Calculated properties

- HgRbCs<sub>2</sub>F<sub>5</sub> (Amm2): DFT-r2SCAN V/N 23.1 A^3/atom
- NiLa<sub>2</sub>N<sub>2</sub> (I4/mmm): DFT-r2SCAN V/N 17.0 A^3/atom
- chalcopyrite GaCuS<sub>2</sub> (I-42d): DFT-r2SCAN V/N 18.6 A^3/atom; vs observed: volume = 18.72 Å³/atom (diffraction)
- TiMnLiI<sub>6</sub> (P312): r²SCAN+U+rVV10 V/N 33.5 A^3/atom